| Compound | Space group | System | Theory | Remark | Atomic volume [Å^3/atom] | expt. |
|---|---|---|---|---|---|---|
| antiperovskite Sr3SnO | No. 221 | -1.2% isotropic strain within the (001) plane | hybrid DFT (HSE06) | doubtful: the result may have an error that comes from the set-up or the analysis | 27 | - |
| La2Pt2Mg | No. 12 | - | SG4 | - | 23 | - |
| Zn2Si2PAs3 | No. 5 | +1% isotropic strain within the (001) plane | DFT (PBEsol) | - | 21 | - |
| MgZrO3 | No. 161 | - | PET-OMAD-S (machine-learned potential) | - | 11 | - |
| orthorhombic BeSiN2 | Pna21 | at 2.5 GPa | DFT (PBEsol) | - | 8 | BeSiN2 (Pna21) at ambient pressure: volume = 8.36 Å³/atom (diffraction) |
| HfAg2 | No. 129 | - | PET-OMat-S (machine-learned potential) | - | 19 | - |
| Cd4SeO3 | P-43m | - | DFT (PBEsol) | - | 19 | - |
| Ti2Ru3P2 | No. 160 | - | DFT (r2SCAN) | - | 14 | - |
| Sc2Hf3N4 | No. 164 | - | DFT (r2SCAN) | - | 13 | - |
| ScZrTi2Bi2 | No. 107 | - | DFT (PBEsol) | - | 21 | - |
| Ti2MoC2 | No. 8 | - | SevenNet-l3i5 (machine-learned potential) | - | 12 | - |
| Ag3Au5 | No. 38 | - | DFT (PBEsol) | - | 17 | - |
| ZnSe | No. 156 | +2% isotropic strain within the (0001) plane | DFT (PBEsol) | - | 23 | unstrained ZnSe (F-43m): volume = 22.76 Å³/atom (diffraction) |
| AgBiF4 | I41/amd | - | CAM-B3LYP | - | 15 | - |
| BaPbTi3O8 | No. 8 | - | DFT (PBEsol) | - | 14 | - |
| ScAl2Si2 | P-3m1 | - | DFT (LDA) | - | 18 | - |